First-principles data

With GGA-PBEsol, we obtain for Cr7Pt (I4/mmm) (remark: doubtful) a volume of 11.9 Å³ per atom.
With SevenNet-0 (machine-learned potential), we obtain for NbO-type molybdenum mononitride a volume of 11.7 Å³ per atom. As measured, MoN (P63mc) has a volume of 10.01 Å³/atom (diffraction).